Sr4Cr3O9 (P3): theory against experiment

Volume. Calculations give 12.96 Å³/atom with r²SCAN. Measurements give 13.14 Å³/atom (diffraction).